Q: What does PBEsol give for RuPdO4 (space group Cmmm)?
A: The V/N is 11 Å3/atom.

As measured, unstrained Au3Cu (Pm-3m) has a volume of 15.58 Å³/atom (diffraction).
Q: What does PET-OMAD-S (machine-learned potential) give for Au3Cu (space group Pm-3m) (uniaxially strained by -3% along [111])?
A: The V/N is 16 Å3/atom.